Computed values

Ru4Zn2Si3 (ruthenium zinc silicide) (P4/mmm) was studied in r2SCAN (remark: the magnetic order is undecided), where its total magnetic moment per atom equals 0.02 μ_B/atom. Within PBEsol, LiTaAl2 (P4/mmm) is found to have a total magnetic moment per atom of 0.00 μ_B/atom. the RbGd2H2S2(01-15) surface (R-3m) was studied in r2SCAN, where its work function Φ equals 2.55 eV. Ga15ReN16 (gallium rhenium nitride) (I-43m) was studied in r²SCANh, where its total magnetic moment per atom equals 0.00 μ_B/atom. Y2NiIr intermetallic (Fm-3m) was studied in r2SCAN, where its calculated energy band gap equals 0.00 eV. Within PBEsol, the (11-22) surface of CaNi4B (P6/mmm) (no spin) is found to have a surface formation energy of 1.95 J m⁻². HfPd5Bi2 (I4/mmm) was studied in r2SCAN, where its shear modulus of elasticity equals 27 GPa and its elastic modulus equals 69 GPa. Within r2SCAN, Cs2ZnHfS4 (cesium zinc hafnium sulfide) (Fddd) is found to have a shear modulus of elasticity of 8 GPa and an elastic modulus of 20 GPa. Mg2Zn3TeS4 (R3m) was studied in HSE06, where its calculated minimum direct energy gap equals 1.47 eV and its calculated fundamental gap including spin–orbit effects equals 1.15 eV. Within r2SCAN, Mg2HfZr4TiN8 (C2/m) is found to have a cell volume per atom of 11.3 A^3/atom. Within r2SCAN, CsRa2Nb3O10 (cesium radium niobium oxide) (P4/mmm) is found to have a B0 of 91 GPa. MgSiTe3 (R-3) was studied in r²SCAN+rVV10, where its cell volume per atom equals 28.8 A^3/atom. SrCaCeIrO6 (P21) was studied in r²SCAN+U, where its E_f equals -2.70 eV/atom. Within r2SCAN, the KZr2O2N(0001) surface (P63/mmc) is found to have a work function Φ of 2.76 eV. Within r²SCAN+U, LuBi11W4Te4O42 (P1) is found to have a crystal density of 8.86 g/cc and an energy relative to the most stable decomposition products of 14 meV per atom. Within HSEsol, Mg2CdSeS2 (Cmc21) is found to have a total magnetic moment per atom of 0.00 μ_B/atom. Within r2SCAN, MgAs2O5 (P-1) is found to have a B0 of 45 GPa. Within r2SCAN, TaVAuC (tantalum vanadium gold carbide) (P-3m1) is found to have a total magnetic moment per atom of 0.00 μ_B/atom. Tl2Cu3SnO6 (thallium copper tin oxide) (P-3m1) was studied in r²SCAN+U+rVV10, where its total magnetic moment per atom equals 0.00 μ_B/atom. Within r²SCAN+rVV10, CdInPTe (R3m) is found to have a cell volume per atom of 29.6 A^3/atom. Within HSE06, chromium(III) molybdate (Cr2Mo3O12) (Pbcn) is found to have a calculated minimum direct energy gap of 4.14 eV. GaAlAs2 (gallium aluminum arsenide) (Pmc21) was studied in r2SCAN, where its cell volume per atom equals 22.8 A^3/atom. Within r2SCAN, the (20-23) surface plane of Ti2Be3Ga intermetallic (P63/mmc) is found to have a surface formation energy of 2.31 J m⁻². Within the study of a defect (r²SCAN, along one configuration coordinate), Sb on Te's site in Zn5Te4Se (C2) is found to have a HR factor of the defect of 9.2 and a width of the acceptor-related luminescence band at room temperature of 0.24 eV. NaLi3Ca2Zr2F16 (P-4) was studied in a hybrid's calculation of manganese's light (HSE06 ΔSCF on r²SCAN+U's structure, scaled to measurement), where its Mn²⁺ photoluminescence (PL) energy equals 2.46 eV. Within r2SCAN, Pt4Ga3Ge5 (platinum gallium germanide) (P-43m) is found to have a calculated energy band gap of 0.00 eV. CrSi2-type niobium digermanide was studied in r2SCAN, where its shear modulus of elasticity equals 116 GPa and its elastic modulus equals 278 GPa. Within r2SCAN, the (010) surface of SrRuSn2 (Cmcm) is found to have a surface formation energy of 0.69 J m⁻². The (112) surface plane of LaPaO4 (lanthanum protactinium oxide) (I41/amd) was studied in HSE06, as a correction to r²SCAN, where its HSE06 ionisation potential (IP) equals 7.00 eV and its electron affinity χ calculated with HSE06 equals 2.47 eV. Na3LiO2 (Ibam) was studied in r2SCAN, where its E_f equals -1.45 eV/atom. BeZr4Ta2Br12 (beryllium zirconium tantalum bromide) (P-1) was studied in r²SCAN+rVV10, where its largest atomic magnetic moment equals 0.26 Bohr magnetons, its spontaneous magnetization equals 0.00 T and its energy change from FM to the most stable non-FM ordering equals -9 meV per magnetic atom. Within r2SCAN, the KGd2H2S2(10-10) surface (P63/mmc) is found to have a surface formation energy of 0.63 J m⁻².